Calculated properties

Compound  Space group  Case  Theory  Remark  Volume [Å³/atom]  observed
GeCu<sub>2</sub>O<sub>4</sub>  I-42m  -  AM05  -  11.8  -
LiAg7  Fm-3m  -  DFT-LDA  -  15.8  -
Ba<sub>2</sub>PbTiO<sub>6</sub>  Fm-3m  -  MACE-MPA-0 (machine-learned potential)  -  14.6  -
Mo<sub>2</sub>GaC MAX phase  P6<sub>3</sub>/mmc  (11-20)-plane biaxial strain: -3.6%  r2SCAN meta-GGA  -  12.9  -
Ta2O5  Cmmm  -  DFT (PBE)  -  14.1  Ta2O5 (Pmmm): volume 12.73 Å³/atom (diffraction)
SrZrCo<sub>4</sub>As<sub>4</sub>  C2/m  FM state  DFT (PBEsol)  -  15.3  -
Mg<sub>2</sub>LaTaO<sub>6</sub>  C2/m  -  DFT (PBE)  -  13.8  -
copper cobalt sulfide  Fd-3m  -  PET-OMat-S (machine-learned potential)  -  15.2  volume 15.14 Å³/atom (diffraction)
palladium  -  -  DFT (PBEsol)  -  14.6  volume 14.75 Å³/atom (diffraction)
LiPt<sub>2</sub>Sn  P6<sub>3</sub>/mmc  (0001)-plane biaxial strain: +0.75%  MACE-MPA-0 (machine-learned potential)  -  18.3  -
MoFeB  P-62m  -  DFT (PBEsol)  -  10.1  -
tetragonal Bi1 Ge1 Sb1 Te4  I-4m2, no. 119  -  DFT (PBE)  -  33.2  -
ordered In<sub>0.5</sub>Ga<sub>0.5</sub>As  Cm  +1.2% uniaxial deformation along [100]  MACE-MPA-0 (machine-learned potential)  -  26.9  -
Al<sub>3</sub>V<sub>3</sub>N<sub>8</sub>  Pm  -  PET-OMat-S+D3(BJ) (machine-learned potential)  -  11.7  -
HfZrSiGeO8  I-4m2  +2.4% biaxial strain in the (001) plane  DFT (PBE)  -  12.0  -
MoVS<sub>4</sub>  P-6m2  (0001)-plane biaxial strain: +0.5%  PBE+D3(BJ)  -  17.0  -
SrI2  Fm-3m  +3% biaxial strain in the (001) plane  PBE+D3(BJ)  -  43.8  unstrained SrI2 (Pbca): volume 41.45 Å³/atom (diffraction)
Co<sub>3</sub>NiSi<sub>8</sub>  C2/m  -2.4% uniaxial deformation along [001]  GFN1-xTB (tight binding)  -  13.8  -
Ta<sub>2</sub>NbSi<sub>6</sub>  C222  (001)-plane biaxial strain: -1%  CHGNet 0.3.0 (machine-learned potential)  -  14.6  -
Ti<sub>4</sub>C<sub>3</sub>  R3m  -  MEAM (force field)  doubtful: it relaxed to a cell whose proportions differ from the given one's by over 8%  12.0  -
InGa<sub>2</sub>Sb<sub>3</sub>  C222<sub>1</sub>  -  DFT (PBEsol)  -  30.5  -
ordered Sn<sub>0.5</sub>Ge<sub>0.5</sub>Te  R-3m  (0001)-plane biaxial strain: +1.2%  MACE-MPA-0 (machine-learned potential)  -  30.1  -
Zr<sub>3</sub>GeO<sub>8</sub>  P4/mmm  -  SevenNet-l3i5 (machine-learned potential)  -  10.9  Zr3GeO8 (I-42m): volume 10.91 Å³/atom (diffraction)
TaVN<sub>2</sub>  P3m1  -3% uniaxial deformation along [0001]  DFT (PBEsol)  -  11.0  -
wurtzite aluminum antimonide  -  -  PBEsol+D3  -  29.1  AlSb (F-43m): volume 28.86 Å³/atom (diffraction)
HfSiC<sub>2</sub>  P6<sub>3</sub>mc  -  DFT-LDA  -  12.7  -
Ba2ZrPbO6  P4/mmm  +1% uniaxial strain along [001]  r2SCAN meta-GGA  -  15.4  -
lithium formate monohydrate (LiCH<sub>3</sub>O<sub>3</sub>)  -  at p = 2 GPa  r2SCAN+D3(BJ)  -  8.5  -
AlCu<sub>3</sub>  Pmm2  -  PET-OMat-S (machine-learned potential)  -  12.5  -
KSr<sub>2</sub>AsI<sub>2</sub>  P-6m2  -  PET-OMAD-S (machine-learned potential)  -  36.7  -
BZO  P6<sub>3</sub>/mmc  -  DFT (PBE)  -  17.4  BaZrO3 (Pm-3m): volume 14.73 Å³/atom (diffraction)
Sn<sub>4</sub>ZrS<sub>2</sub>Se<sub>8</sub>  P-3m1  at p = 6 GPa  PBE+D3(BJ)  -  21.9  -